Relaxed structures from a DFT study of Li on Ge's site in Ge (Fd-3m)

They can include metastable forms and reference structures, such as a clean host or a free molecule. Learned potentials proposed many of the starting structures, and made any amorphous part.

A periodic cell (Ge53Li, charge -3), relaxed in r2SCAN with forces of up to 0.23 eV/Å left:
54
Lattice="8.5147 -8.5147 0 8.5147 0 8.5147 0 -8.5147 8.5147" pbc="T T T"
Li 8.145 -8.881 1.946
Ge 7.968 -6.343 1.917
Ge 2.171 -0.557 1.917
Ge 4.971 -3.549 2.153
Ge 9.386 -10.612 3.509
Ge 6.423 -7.639 3.505
Ge 3.551 -4.966 3.609
Ge 7.867 -9.162 4.867
Ge 10.678 -6.353 4.888
Ge 7.824 -3.536 4.978
Ge 4.979 -0.691 4.976
Ge 4.887 -6.444 5.061
Ge 2.076 -3.627 5.062
Ge 6.437 -10.588 6.3
Ge 12.078 -10.66 6.389
Ge 9.267 -7.759 6.351
Ge 6.365 -4.95 6.388
Ge 9.304 -13.665 6.626
Ge 3.36 -7.726 6.616
Ge 7.827 -12.029 7.726
Ge 4.989 -9.206 7.727
Ge 10.666 -9.199 7.783
Ge 7.824 -6.364 7.783
Ge 13.533 -6.337 7.757
Ge 10.693 -3.504 7.758
Ge 8.006 -0.514 7.804
Ge 4.898 -3.613 7.861
Ge 9.892 -15.65 8.516
Ge 11.823 -13.713 9.027
Ge 14.956 -10.586 9.067
Ge 6.413 -13.414 9.22
Ge 3.615 -10.626 9.223
Ge 9.229 -10.624 9.21
Ge 6.396 -7.8 9.209
Ge 12.106 -7.758 9.191
Ge 9.266 -4.925 9.191
Ge 10.689 -12.077 10.555
Ge 7.829 -9.195 10.642
Ge 13.563 -9.176 10.587
Ge 10.67 -6.358 10.627
Ge 4.947 -6.337 10.557
Ge 7.849 -3.466 10.587
Ge 12.106 -16.325 12.017
Ge 14.93 -13.452 11.977
Ge 9.223 -13.435 12.019
Ge 12.093 -10.613 11.975
Ge 6.405 -10.625 12.075
Ge 9.251 -7.775 12.077
Ge 13.521 -12.022 13.397
Ge 10.727 -9.19 13.459
Ge 7.843 -6.297 13.464
Ge 12.102 -13.445 14.843
Ge 14.957 -16.297 14.869
Ge 9.25 -10.592 14.871

A periodic cell (Ge53Li, charge -1), relaxed in r2SCAN with forces of up to 0.15 eV/Å left:
54
Lattice="8.5147 -8.5147 0 8.5147 0 8.5147 0 -8.5147 8.5147" pbc="T T T"
Li 8.03 -8.984 1.904
Ge 7.974 -6.329 1.972
Ge 2.202 -0.556 1.977
Ge 4.997 -3.528 2.153
Ge 9.384 -10.602 3.494
Ge 6.435 -7.653 3.494
Ge 3.57 -4.954 3.561
Ge 7.883 -9.156 4.887
Ge 10.704 -6.335 4.904
Ge 4.917 -6.41 5.042
Ge 2.122 -3.609 5.046
Ge 7.832 -3.518 4.976
Ge 5.009 -0.69 4.978
Ge 6.453 -10.586 6.287
Ge 9.288 -7.747 6.338
Ge 12.1 -10.646 6.37
Ge 6.385 -4.938 6.367
Ge 9.335 -13.642 6.564
Ge 3.398 -7.704 6.554
Ge 7.858 -12.022 7.767
Ge 5.013 -9.183 7.763
Ge 10.692 -9.185 7.773
Ge 7.845 -6.348 7.773
Ge 13.545 -6.336 7.756
Ge 10.702 -3.497 7.756
Ge 8.017 -0.51 7.813
Ge 4.896 -3.625 7.856
Ge 9.87 -15.677 8.579
Ge 11.825 -13.723 8.997
Ge 14.953 -10.601 9.028
Ge 6.43 -13.419 9.19
Ge 3.618 -10.611 9.189
Ge 9.268 -10.605 9.197
Ge 6.426 -7.772 9.198
Ge 12.121 -7.751 9.176
Ge 9.281 -4.918 9.174
Ge 10.725 -12.058 10.563
Ge 7.846 -9.19 10.631
Ge 13.577 -9.174 10.577
Ge 10.682 -6.353 10.616
Ge 4.976 -6.311 10.563
Ge 7.864 -3.462 10.579
Ge 12.143 -16.292 12.015
Ge 9.262 -13.412 12.013
Ge 14.952 -13.424 11.972
Ge 6.428 -10.61 12.049
Ge 12.128 -10.597 11.969
Ge 9.264 -7.773 12.046
Ge 13.536 -12.012 13.413
Ge 10.733 -9.175 13.46
Ge 7.864 -6.301 13.462
Ge 12.122 -13.431 14.842
Ge 14.973 -16.285 14.855
Ge 9.268 -10.585 14.855

A periodic cell (Ge53Li, charge -2, net moment 1 μB), relaxed in r2SCAN with forces of up to 0.13 eV/Å left:
54
Lattice="8.5147 -8.5147 0 8.5147 0 8.5147 0 -8.5147 8.5147" pbc="T T T"
Li 8.102 -8.927 1.918
Ge 7.962 -6.337 1.951
Ge 2.181 -0.557 1.951
Ge 4.974 -3.543 2.162
Ge 9.374 -10.613 3.504
Ge 6.419 -7.652 3.501
Ge 3.549 -4.969 3.587
Ge 7.866 -9.163 4.879
Ge 10.682 -6.347 4.902
Ge 7.819 -3.53 4.983
Ge 4.987 -0.694 4.985
Ge 4.894 -6.43 5.055
Ge 2.091 -3.623 5.055
Ge 6.434 -10.592 6.292
Ge 9.269 -7.759 6.349
Ge 12.079 -10.659 6.383
Ge 6.367 -4.95 6.382
Ge 9.302 -13.654 6.591
Ge 3.372 -7.726 6.585
Ge 4.991 -9.205 7.749
Ge 7.828 -12.03 7.751
Ge 10.667 -9.201 7.781
Ge 7.825 -6.363 7.781
Ge 13.529 -6.341 7.76
Ge 10.687 -3.506 7.759
Ge 8.014 -0.505 7.821
Ge 4.892 -3.621 7.861
Ge 9.901 -15.643 8.531
Ge 11.826 -13.711 9.029
Ge 14.949 -10.593 9.051
Ge 6.409 -13.421 9.211
Ge 3.606 -10.627 9.211
Ge 9.236 -10.621 9.208
Ge 6.399 -7.791 9.206
Ge 12.102 -7.762 9.185
Ge 9.264 -4.928 9.186
Ge 10.696 -12.069 10.565
Ge 7.823 -9.199 10.638
Ge 13.56 -9.179 10.583
Ge 10.665 -6.364 10.623
Ge 4.954 -6.33 10.567
Ge 7.848 -3.468 10.582
Ge 12.117 -16.312 12.025
Ge 9.234 -13.427 12.023
Ge 14.935 -13.441 11.974
Ge 12.102 -10.607 11.975
Ge 6.408 -10.622 12.07
Ge 9.245 -7.781 12.063
Ge 13.519 -12.024 13.404
Ge 10.717 -9.189 13.462
Ge 7.841 -6.307 13.463
Ge 12.104 -13.442 14.847
Ge 14.958 -16.295 14.871
Ge 9.249 -10.59 14.871

A periodic cell (Ge53Li, charge -2, net moment 1 μB), relaxed in r2SCAN with forces of up to 0.25 eV/Å left:
54
Lattice="8.5147 -8.5147 0 8.5147 0 8.5147 0 -8.5147 8.5147" pbc="T T T"
Li 8.087 -8.939 1.937
Ge 7.978 -6.365 1.92
Ge 2.149 -0.548 1.92
Ge 4.975 -3.543 2.156
Ge 9.384 -10.612 3.502
Ge 6.422 -7.64 3.498
Ge 3.548 -4.968 3.58
Ge 7.862 -9.166 4.873
Ge 10.678 -6.355 4.896
Ge 4.9 -6.42 5.047
Ge 2.099 -3.618 5.049
Ge 7.824 -3.525 4.983
Ge 4.991 -0.691 4.983
Ge 6.434 -10.593 6.291
Ge 9.265 -7.764 6.347
Ge 12.083 -10.659 6.381
Ge 6.369 -4.947 6.38
Ge 9.265 -13.619 6.543
Ge 3.409 -7.76 6.54
Ge 7.816 -12.029 7.749
Ge 4.994 -9.216 7.748
Ge 10.667 -9.204 7.78
Ge 7.823 -6.364 7.78
Ge 13.526 -6.343 7.75
Ge 10.686 -3.512 7.751
Ge 4.91 -3.605 7.858
Ge 8.079 -0.441 7.862
Ge 1.551 -6.961 8.323
Ge 14.973 -10.572 9.033
Ge 11.881 -13.659 9.075
Ge 6.408 -13.433 9.206
Ge 3.596 -10.629 9.205
Ge 9.239 -10.629 9.204
Ge 6.396 -7.792 9.203
Ge 12.105 -7.764 9.182
Ge 9.263 -4.929 9.184
Ge 10.689 -12.068 10.584
Ge 7.824 -9.204 10.628
Ge 13.569 -9.177 10.579
Ge 10.664 -6.367 10.619
Ge 4.956 -6.342 10.583
Ge 7.851 -3.463 10.578
Ge 12.099 -16.333 12.015
Ge 9.218 -13.444 12.018
Ge 14.938 -13.436 11.969
Ge 12.11 -10.604 11.97
Ge 6.407 -10.623 12.067
Ge 9.245 -7.785 12.058
Ge 13.521 -12.024 13.4
Ge 10.708 -9.207 13.452
Ge 7.823 -6.321 13.45
Ge 12.102 -13.446 14.834
Ge 14.968 -16.306 14.884
Ge 9.241 -10.582 14.886

A periodic cell (Ge53Li, charge -1), relaxed in r2SCAN with forces of up to 0.20 eV/Å left:
54
Lattice="8.5147 -8.5147 0 8.5147 0 8.5147 0 -8.5147 8.5147" pbc="T T T"
Ge 4.919 -3.519 2.148
Ge 7.699 -6.251 2.212
Ge 2.145 -0.709 2.172
Ge 9.217 -10.628 3.539
Ge 6.317 -7.731 3.542
Ge 3.488 -4.946 3.552
Ge 7.764 -9.184 4.929
Ge 10.614 -6.344 4.942
Ge 4.873 -6.369 5.013
Ge 2.063 -3.558 5.007
Ge 7.763 -3.484 5.007
Ge 4.947 -0.676 4.99
Ge 9.214 -13.521 6.418
Ge 6.346 -10.603 6.351
Ge 12.036 -10.639 6.378
Ge 9.185 -7.766 6.356
Ge 3.431 -7.736 6.425
Ge 6.312 -4.917 6.386
Ge 7.774 -12.036 7.765
Ge 4.913 -9.183 7.77
Ge 10.608 -9.194 7.781
Ge 13.459 -6.358 7.764
Ge 7.76 -6.346 7.783
Ge 10.595 -3.493 7.772
Ge 4.907 -3.526 7.866
Ge 7.918 -0.511 7.869
Ge 1.862 -6.579 7.966
Ge 11.937 -13.528 9.116
Ge 14.917 -10.547 9.101
Ge 6.35 -13.443 9.19
Ge 3.507 -10.603 9.202
Ge 9.187 -10.62 9.206
Ge 6.334 -7.768 9.206
Ge 12.037 -7.769 9.2
Ge 9.182 -4.917 9.202
Li 9.056 -16.356 9.515
Ge 10.618 -12.052 10.607
Ge 7.768 -9.187 10.621
Ge 13.478 -9.191 10.598
Ge 10.598 -6.356 10.616
Ge 4.897 -6.335 10.603
Ge 7.757 -3.469 10.596
Ge 14.867 -13.439 12
Ge 12.028 -10.598 12.007
Ge 12.053 -16.308 12.056
Ge 9.169 -13.405 12.072
Ge 6.355 -10.605 12.057
Ge 9.185 -7.771 12.058
Ge 13.448 -12.02 13.428
Ge 10.617 -9.202 13.47
Ge 7.751 -6.333 13.462
Ge 14.902 -16.323 14.889
Ge 12.034 -13.431 14.872
Ge 9.15 -10.559 14.908

A periodic cell (Ge53Li, charge -1, net moment 2 μB), relaxed in r2SCAN with forces of up to 0.17 eV/Å left:
54
Lattice="8.5147 -8.5147 0 8.5147 0 8.5147 0 -8.5147 8.5147" pbc="T T T"
Ge 7.653 -6.208 2.199
Ge 4.912 -3.51 2.154
Ge 2.189 -0.755 2.162
Ge 9.207 -10.635 3.54
Ge 6.316 -7.752 3.54
Ge 3.492 -4.945 3.565
Ge 7.78 -9.176 4.92
Ge 10.603 -6.355 4.928
Ge 4.874 -6.379 5.009
Ge 2.066 -3.566 5.015
Ge 7.762 -3.483 4.998
Ge 4.953 -0.673 4.992
Ge 6.352 -10.599 6.335
Ge 9.184 -13.52 6.441
Ge 12.027 -10.624 6.38
Ge 3.429 -7.765 6.437
Ge 9.188 -7.765 6.366
Ge 6.325 -4.929 6.379
Ge 7.762 -12.017 7.772
Ge 4.931 -9.191 7.769
Ge 10.607 -9.187 7.781
Ge 7.764 -6.349 7.78
Ge 13.442 -6.346 7.764
Ge 4.907 -3.533 7.83
Ge 10.605 -3.513 7.764
Ge 7.94 -0.498 7.862
Ge 1.831 -6.611 7.959
Ge 11.926 -13.539 9.11
Ge 14.922 -10.543 9.096
Ge 6.306 -13.402 9.197
Ge 3.535 -10.634 9.195
Ge 9.18 -10.604 9.21
Ge 6.343 -7.773 9.209
Ge 12.027 -7.757 9.204
Ge 9.189 -4.924 9.204
Li 9.05 -16.369 9.684
Ge 10.617 -12.044 10.586
Ge 7.769 -9.181 10.627
Ge 13.472 -9.188 10.578
Ge 10.599 -6.351 10.623
Ge 4.905 -6.337 10.589
Ge 7.761 -3.478 10.583
Ge 14.861 -13.431 11.997
Ge 12.035 -10.602 11.996
Ge 12.055 -16.292 12.053
Ge 9.189 -13.401 12.065
Ge 6.355 -10.598 12.065
Ge 9.185 -7.766 12.063
Ge 13.445 -12.018 13.421
Ge 10.623 -9.205 13.447
Ge 7.747 -6.328 13.446
Ge 14.905 -16.292 14.908
Ge 12.029 -13.439 14.852
Ge 9.177 -10.561 14.913

A periodic cell (Ge127Li, charge -1), relaxed in r2SCAN with forces of up to 0.12 eV/Å left:
128
Lattice="11.353 -11.353 0 11.353 0 11.353 0 -11.353 11.353" pbc="T T T"
Li 10.843 -11.847 1.925
Ge 10.786 -9.212 2.004
Ge 2.143 -0.569 2.004
Ge 7.804 -6.394 2.149
Ge 4.96 -3.548 2.147
Ge 12.161 -13.458 3.522
Ge 9.248 -10.542 3.524
Ge 6.371 -7.805 3.56
Ge 3.548 -4.981 3.559
Ge 10.657 -12.05 4.937
Ge 13.485 -9.221 4.946
Ge 7.778 -9.216 4.998
Ge 4.942 -6.411 5.002
Ge 10.636 -6.387 4.983
Ge 2.14 -3.575 4.999
Ge 7.796 -3.557 4.992
Ge 4.967 -0.717 4.983
Ge 12.066 -16.353 6.421
Ge 9.237 -13.47 6.367
Ge 14.907 -13.493 6.403
Ge 6.354 -10.642 6.419
Ge 12.07 -10.636 6.375
Ge 3.528 -7.826 6.437
Ge 9.212 -7.8 6.402
Ge 6.37 -4.982 6.403
Ge 10.648 -14.897 7.804
Ge 7.809 -12.06 7.803
Ge 13.478 -12.063 7.808
Ge 10.642 -9.23 7.809
Ge 16.324 -9.218 7.806
Ge 7.773 -6.409 7.839
Ge 13.487 -6.382 7.805
Ge 4.944 -3.58 7.841
Ge 10.64 -3.546 7.825
Ge 7.806 -0.713 7.826
Ge 4.88 -9.29 7.896
Ge 2.067 -6.479 7.9
Ge 14.882 -16.376 9.25
Ge 9.237 -16.324 9.219
Ge 6.383 -13.47 9.22
Ge 12.064 -13.484 9.234
Ge 17.729 -13.494 9.226
Ge 9.22 -10.643 9.234
Ge 14.904 -10.643 9.224
Ge 6.33 -7.824 9.248
Ge 12.063 -7.803 9.223
Ge 9.211 -4.978 9.225
Ge 12.16 -19.368 9.417
Ge 3.341 -10.539 9.414
Ge 10.673 -17.778 10.635
Ge 4.927 -12.032 10.632
Ge 13.484 -9.222 10.646
Ge 19.18 -9.228 10.64
Ge 10.641 -6.387 10.65
Ge 16.323 -6.383 10.643
Ge 13.476 -3.529 10.64
Ge 7.803 -14.904 10.661
Ge 13.476 -14.918 10.653
Ge 10.643 -12.063 10.653
Ge 16.32 -12.064 10.651
Ge 7.786 -9.23 10.653
Ge 4.858 -6.495 10.723
Ge 7.77 -3.584 10.651
Ge 10.808 -0.546 10.676
Ge 12.679 -21.375 11.461
Ge 14.644 -19.416 11.912
Ge 20.602 -13.46 11.942
Ge 17.688 -16.372 12.047
Ge 9.239 -19.155 12.069
Ge 12.065 -16.35 12.077
Ge 6.383 -16.323 12.075
Ge 3.55 -13.468 12.066
Ge 9.222 -13.484 12.075
Ge 14.898 -13.489 12.066
Ge 6.353 -10.641 12.078
Ge 12.064 -10.642 12.071
Ge 17.752 -10.642 12.061
Ge 9.217 -7.808 12.065
Ge 14.903 -7.803 12.068
Ge 12.063 -4.957 12.06
Ge 13.531 -17.785 13.45
Ge 10.647 -14.911 13.486
Ge 16.326 -14.908 13.483
Ge 7.794 -12.058 13.485
Ge 13.482 -12.066 13.49
Ge 19.196 -12.059 13.466
Ge 4.919 -9.174 13.452
Ge 10.639 -9.223 13.49
Ge 16.32 -9.232 13.484
Ge 7.798 -6.382 13.484
Ge 13.474 -6.387 13.484
Ge 10.648 -3.513 13.466
Ge 14.923 -22.002 14.887
Ge 17.73 -19.168 14.89
Ge 12.058 -19.135 14.887
Ge 9.219 -16.319 14.91
Ge 14.893 -16.33 14.889
Ge 20.584 -16.305 14.881
Ge 6.387 -13.487 14.909
Ge 12.057 -13.488 14.908
Ge 17.755 -13.474 14.88
Ge 9.219 -10.651 14.908
Ge 14.898 -10.644 14.911
Ge 12.062 -7.808 14.911
Ge 16.323 -17.737 16.315
Ge 13.482 -14.904 16.326
Ge 19.168 -14.891 16.311
Ge 10.643 -12.063 16.332
Ge 16.331 -12.067 16.321
Ge 7.802 -9.224 16.326
Ge 13.472 -9.234 16.345
Ge 10.64 -6.375 16.322
Ge 17.74 -22.006 17.748
Ge 14.899 -19.16 17.731
Ge 20.58 -19.156 17.736
Ge 12.053 -16.318 17.747
Ge 17.744 -16.314 17.724
Ge 9.22 -13.486 17.75
Ge 14.903 -13.479 17.738
Ge 12.05 -10.656 17.768
Ge 19.162 -17.732 19.158
Ge 16.326 -14.897 19.159
Ge 13.514 -12.042 19.198
Ge 10.661 -9.192 19.197
Ge 20.601 -22.014 20.576
Ge 17.749 -19.159 20.582
Ge 14.899 -16.311 20.581
Ge 12.047 -13.458 20.576

A periodic cell (Ge127Li, charge -1), relaxed in r2SCAN with forces of up to 0.13 eV/Å left:
128
Lattice="11.353 -11.353 0 11.353 0 11.353 0 -11.353 11.353" pbc="T T T"
Ge 7.811 -6.397 2.135
Ge 4.952 -3.539 2.135
Ge 10.631 -9.205 2.195
Ge 2.136 -0.701 2.178
Ge 6.383 -7.812 3.547
Ge 3.539 -4.969 3.547
Ge 12.088 -13.487 3.55
Ge 9.21 -10.619 3.557
Ge 10.64 -12.066 4.957
Ge 7.778 -9.232 4.993
Ge 13.487 -9.219 4.961
Ge 4.958 -6.394 4.974
Ge 10.642 -6.369 4.991
Ge 2.119 -3.57 4.99
Ge 7.801 -3.548 4.971
Ge 4.982 -0.708 4.99
Ge 12.062 -16.332 6.401
Ge 9.224 -13.482 6.383
Ge 14.903 -13.492 6.386
Ge 6.371 -10.643 6.402
Ge 12.062 -10.643 6.375
Ge 3.542 -7.811 6.394
Ge 9.213 -7.802 6.386
Ge 6.38 -4.971 6.387
Ge 10.636 -14.907 7.807
Ge 7.798 -12.069 7.807
Ge 13.481 -12.064 7.8
Ge 4.946 -9.243 7.821
Ge 10.642 -9.225 7.801
Ge 16.325 -9.218 7.807
Ge 2.11 -6.407 7.82
Ge 7.797 -6.388 7.821
Ge 13.486 -6.379 7.809
Ge 4.964 -3.555 7.821
Ge 10.648 -3.541 7.81
Ge 7.807 -0.704 7.808
Ge 9.226 -16.333 9.229
Ge 14.899 -16.34 9.228
Ge 6.373 -13.481 9.229
Ge 12.066 -13.488 9.221
Ge 17.747 -13.489 9.226
Ge 9.217 -10.64 9.222
Ge 14.904 -10.649 9.22
Ge 6.366 -7.806 9.228
Ge 12.057 -7.801 9.221
Ge 9.217 -4.958 9.225
Ge 12.113 -19.204 9.254
Ge 3.502 -10.594 9.251
Ge 10.659 -17.764 10.635
Ge 7.8 -14.907 10.642
Ge 13.48 -14.911 10.644
Ge 10.642 -12.063 10.633
Ge 16.327 -12.063 10.643
Ge 4.941 -12.048 10.633
Ge 7.793 -9.226 10.644
Ge 13.479 -9.226 10.633
Ge 19.18 -9.244 10.633
Ge 10.642 -6.378 10.643
Ge 16.321 -6.384 10.641
Ge 13.463 -3.523 10.635
Ge 4.953 -6.399 10.674
Ge 7.804 -3.549 10.668
Ge 10.746 -0.603 10.708
Ge 1.993 -9.366 10.757
Ge 14.851 -19.208 11.989
Ge 20.612 -13.445 11.981
Ge 9.25 -19.187 12.062
Ge 6.381 -16.321 12.064
Ge 12.062 -16.335 12.065
Ge 17.734 -16.325 12.052
Ge 3.517 -13.451 12.065
Ge 9.222 -13.483 12.056
Ge 14.905 -13.488 12.058
Ge 6.369 -10.644 12.065
Ge 12.06 -10.645 12.058
Ge 17.75 -10.645 12.063
Ge 9.217 -7.801 12.058
Ge 14.898 -7.807 12.057
Ge 12.06 -4.954 12.063
Li 12.006 -22.028 12.206
Ge 13.491 -17.768 13.466
Ge 10.644 -14.903 13.474
Ge 16.324 -14.905 13.484
Ge 7.802 -12.062 13.473
Ge 13.481 -12.069 13.476
Ge 19.189 -12.069 13.463
Ge 4.938 -9.215 13.468
Ge 10.637 -9.225 13.475
Ge 16.318 -9.228 13.474
Ge 7.801 -6.381 13.484
Ge 13.477 -6.386 13.474
Ge 10.636 -3.514 13.462
Ge 14.913 -22.018 14.91
Ge 17.729 -19.166 14.888
Ge 12.044 -19.144 14.911
Ge 9.226 -16.322 14.898
Ge 14.893 -16.33 14.887
Ge 20.587 -16.305 14.884
Ge 6.382 -13.479 14.897
Ge 12.058 -13.485 14.901
Ge 17.752 -13.472 14.885
Ge 9.221 -10.648 14.9
Ge 14.896 -10.643 14.899
Ge 12.061 -7.808 14.898
Ge 16.319 -17.739 16.311
Ge 13.481 -14.908 16.317
Ge 19.159 -14.899 16.311
Ge 10.645 -12.061 16.324
Ge 16.324 -12.064 16.313
Ge 7.799 -9.225 16.316
Ge 13.474 -9.229 16.324
Ge 10.641 -6.381 16.313
Ge 17.741 -22.001 17.748
Ge 14.901 -19.155 17.739
Ge 20.583 -19.165 17.732
Ge 17.739 -16.319 17.731
Ge 9.221 -13.484 17.739
Ge 14.895 -13.476 17.732
Ge 12.057 -16.316 17.75
Ge 12.059 -10.645 17.755
Ge 19.16 -17.742 19.15
Ge 16.317 -14.899 19.15
Ge 13.483 -12.069 19.178
Ge 10.637 -9.222 19.181
Ge 20.598 -22.054 20.583
Ge 17.75 -19.161 20.582
Ge 14.898 -16.307 20.583
Ge 12.007 -13.457 20.586

A periodic cell (Ge53Li, charge -2, net moment 1 μB), relaxed in r2SCAN with forces of up to 0.23 eV/Å left:
54
Lattice="8.5147 -8.5147 0 8.5147 0 8.5147 0 -8.5147 8.5147" pbc="T T T"
Ge 7.8 -6.355 2.134
Ge 4.948 -3.57 2.159
Ge 2.182 -0.748 2.168
Ge 9.259 -10.664 3.563
Ge 6.371 -7.75 3.555
Ge 3.525 -4.987 3.595
Ge 7.795 -9.224 4.94
Ge 4.91 -6.433 5.029
Ge 10.633 -6.388 4.951
Ge 2.079 -3.605 5.03
Ge 7.797 -3.548 5.009
Ge 4.968 -0.715 5.018
Ge 12.058 -10.687 6.411
Ge 6.38 -10.645 6.378
Ge 9.215 -7.812 6.385
Ge 6.339 -4.966 6.41
Ge 9.238 -13.568 6.46
Ge 3.455 -7.782 6.459
Ge 7.793 -12.085 7.793
Ge 4.937 -9.232 7.79
Ge 10.637 -9.237 7.808
Ge 7.787 -6.391 7.807
Ge 13.492 -6.394 7.794
Ge 10.629 -3.538 7.791
Ge 4.931 -3.581 7.884
Ge 7.945 -0.572 7.863
Ge 1.866 -6.638 7.996
Ge 11.958 -13.58 9.148
Ge 14.944 -10.595 9.13
Ge 6.376 -13.484 9.249
Ge 3.546 -10.66 9.244
Ge 9.212 -10.666 9.236
Ge 6.359 -7.817 9.235
Ge 12.069 -7.811 9.231
Ge 9.214 -4.962 9.232
Li 9.1 -16.484 9.546
Ge 10.643 -12.104 10.635
Ge 7.793 -9.234 10.649
Ge 13.522 -9.228 10.627
Ge 4.92 -6.386 10.632
Ge 10.633 -6.395 10.647
Ge 7.79 -3.512 10.623
Ge 14.895 -13.486 12.03
Ge 12.059 -10.64 12.027
Ge 12.075 -16.359 12.088
Ge 9.176 -13.472 12.079
Ge 6.373 -10.651 12.092
Ge 9.213 -7.816 12.086
Ge 13.475 -12.064 13.452
Ge 10.649 -9.249 13.49
Ge 7.778 -6.379 13.488
Ge 14.925 -16.365 14.925
Ge 12.059 -13.484 14.897
Ge 9.178 -10.623 14.922

A periodic cell (Ge127Li, charge -2, net moment 1 μB), relaxed in r2SCAN with forces of up to 0.18 eV/Å left:
128
Lattice="11.353 -11.353 0 11.353 0 11.353 0 -11.353 11.353" pbc="T T T"
Li 10.921 -11.789 1.917
Ge 10.8 -9.212 1.973
Ge 2.148 -0.56 1.972
Ge 7.801 -6.394 2.146
Ge 4.963 -3.555 2.147
Ge 12.178 -13.454 3.514
Ge 9.256 -10.53 3.513
Ge 6.373 -7.807 3.57
Ge 3.55 -4.983 3.57
Ge 10.661 -12.048 4.919
Ge 13.485 -9.223 4.935
Ge 7.779 -9.229 4.999
Ge 4.94 -6.417 5.01
Ge 10.642 -6.39 4.981
Ge 2.131 -3.577 5.001
Ge 7.798 -3.558 4.992
Ge 4.966 -0.712 4.981
Ge 12.067 -16.359 6.433
Ge 9.242 -13.466 6.358
Ge 14.908 -13.495 6.403
Ge 6.349 -10.641 6.433
Ge 12.07 -10.638 6.37
Ge 9.211 -7.802 6.401
Ge 6.372 -4.983 6.41
Ge 3.525 -7.832 6.454
Ge 10.644 -14.894 7.798
Ge 7.813 -12.065 7.798
Ge 13.478 -12.063 7.803
Ge 10.643 -9.231 7.803
Ge 16.325 -9.218 7.801
Ge 7.777 -6.412 7.84
Ge 13.488 -6.383 7.801
Ge 4.944 -3.578 7.842
Ge 10.646 -3.546 7.83
Ge 7.81 -0.708 7.83
Ge 4.87 -9.301 7.908
Ge 2.057 -6.487 7.908
Ge 14.881 -16.379 9.25
Ge 9.233 -16.32 9.222
Ge 6.389 -13.476 9.223
Ge 12.065 -13.486 9.233
Ge 17.733 -13.495 9.231
Ge 9.22 -10.643 9.234
Ge 14.905 -10.643 9.223
Ge 6.329 -7.827 9.249
Ge 12.064 -7.804 9.223
Ge 9.212 -4.975 9.231
Ge 12.145 -19.367 9.444
Ge 3.34 -10.559 9.443
Ge 10.659 -17.769 10.621
Ge 7.802 -14.907 10.647
Ge 10.642 -12.066 10.649
Ge 4.938 -12.048 10.618
Ge 13.485 -9.223 10.644
Ge 19.186 -9.222 10.64
Ge 16.325 -6.383 10.642
Ge 13.486 -3.525 10.64
Ge 13.474 -14.922 10.653
Ge 16.322 -12.063 10.651
Ge 7.783 -9.234 10.654
Ge 4.864 -6.491 10.72
Ge 10.644 -6.386 10.65
Ge 7.781 -3.574 10.659
Ge 10.829 -0.527 10.675
Ge 12.745 -21.315 11.381
Ge 14.662 -19.397 11.936
Ge 20.62 -13.442 11.947
Ge 17.694 -16.367 12.05
Ge 9.238 -19.145 12.079
Ge 12.057 -16.351 12.079
Ge 6.385 -16.324 12.08
Ge 3.565 -13.474 12.075
Ge 9.219 -13.488 12.073
Ge 14.898 -13.49 12.065
Ge 6.354 -10.651 12.079
Ge 12.064 -10.644 12.071
Ge 17.756 -10.638 12.06
Ge 9.218 -7.811 12.065
Ge 14.905 -7.803 12.07
Ge 12.07 -4.954 12.06
Ge 13.522 -17.783 13.452
Ge 10.644 -14.911 13.485
Ge 16.328 -14.905 13.482
Ge 7.796 -12.063 13.484
Ge 13.483 -12.067 13.49
Ge 19.203 -12.053 13.464
Ge 4.922 -9.185 13.453
Ge 10.64 -9.226 13.49
Ge 16.323 -9.231 13.485
Ge 7.804 -6.38 13.483
Ge 13.477 -6.386 13.486
Ge 10.656 -3.507 13.465
Ge 14.92 -22.013 14.885
Ge 17.732 -19.171 14.886
Ge 12.048 -19.14 14.885
Ge 9.219 -16.321 14.916
Ge 14.89 -16.328 14.886
Ge 20.592 -16.301 14.881
Ge 6.387 -13.489 14.917
Ge 12.055 -13.487 14.911
Ge 17.76 -13.468 14.881
Ge 9.22 -10.654 14.912
Ge 14.899 -10.643 14.914
Ge 12.065 -7.811 14.915
Ge 16.323 -17.738 16.305
Ge 13.484 -14.906 16.323
Ge 19.167 -14.894 16.307
Ge 10.646 -12.062 16.338
Ge 16.332 -12.067 16.32
Ge 7.802 -9.224 16.323
Ge 13.473 -9.236 16.349
Ge 10.642 -6.376 16.32
Ge 14.898 -19.162 17.726
Ge 20.584 -19.163 17.738
Ge 12.052 -16.317 17.749
Ge 17.742 -16.318 17.726
Ge 14.898 -13.477 17.738
Ge 17.744 -22.008 17.75
Ge 9.221 -13.487 17.757
Ge 12.054 -10.654 17.782
Ge 19.163 -17.734 19.152
Ge 16.327 -14.898 19.152
Ge 13.523 -12.046 19.198
Ge 10.662 -9.185 19.198
Ge 20.608 -22.011 20.581
Ge 17.75 -19.16 20.582
Ge 14.901 -16.312 20.581
Ge 12.051 -13.455 20.581
